## TaV2C (Cmcm)
r²SCAN results
DOS within ~0.2 eV of EF: 0.383 states/eV per atom

## LaSc3S4 (Pm-3m)
MS2 results
DOS within ~0.2 eV of EF: 0.565 states/eV per atom

## ZrPt2Se4Te2 (P-3m1)
r2SCAN+SOC results
DOS within ~0.2 eV of EF: 0.259 states/eV per atom

## MnPd5 (P-62m), [1-100], [11-20] shear strain component = +4.5%
vdW-DF2 results
remark: not the ground state
DOS within ~0.2 eV of EF: 1.099 states/eV per atom
spin polarisation of the electronic states near the Fermi level: 11.31 %
maximum site-projected spin moment: 4.061 Bohr magnetons

## Zr6Al2P (P-62m)
GGA-PBEsol results
DOS within ~0.2 eV of EF: 1.038 states/eV per atom
Voigt–Reuss–Hill shear modulus: 57.33 GPa
E_Hill: 148.3 GPa
elastic stiffness coefficient c11: 198.8 GPa
elastic stiffness coefficient c12: 74.35 GPa
elastic stiffness coefficient c13: 90.22 GPa

## TaRuO4 (Cmmm)
mBEEF results
DOS within ~0.2 eV of EF: 0.288 states/eV per atom
spin polarisation of the electronic states near the Fermi level: -77.21 %
maximum site-projected spin moment: 0.842 Bohr magnetons

## Ge2SSe2Te (P3m1)
LDA results
DOS within ~0.2 eV of EF: 0.415 states/eV per atom

## FeB (Cmcm), +1.2% biaxial strain in the (001) plane
r²SCAN results
DOS within ~0.2 eV of EF: 0.474 states/eV per atom
⟨vF⟩: 3.765 10⁵ m/s
spin polarisation of the electronic states near the Fermi level: -48.72 %
maximum site-projected spin moment: 2.090 Bohr magnetons
elastic strain energy: 3.700 meV atom⁻¹
half-trace of the in-plane stress tensor (compression negative): 6.063 GPa
lab value: unstrained FeB (Pnma): ordered moment = 1.1 μB (for Fe, 4 K, magnetisation)

## NbWS4 (P2/m)
LDA (VWN) results
DOS within ~0.2 eV of EF: 0.545 states/eV per atom

## VIrRh (P63/mmc)
HSE results
DOS within ~0.2 eV of EF: 0.499 states/eV per atom
Voigt–Reuss–Hill shear modulus: 145.7 GPa
E_Hill: 378.1 GPa
elastic stiffness coefficient c11: 529.5 GPa
elastic stiffness coefficient c12: 251.8 GPa
elastic stiffness coefficient c13: 164.2 GPa

## VTa (Cmmm)
GGA-PBEsol results
DOS within ~0.2 eV of EF: 1.658 states/eV per atom
⟨vF⟩: 4.015 10⁵ m/s
free-carrier plasma energy averaged over all directions: 7.787 eV
orientationally averaged ρλ figure of merit: 3.998 10⁻¹⁶ Ω m²

## Mo2CrMn3 (R-3m)
r2SCAN+rVV10 results
DOS within ~0.2 eV of EF: 1.362 states/eV per atom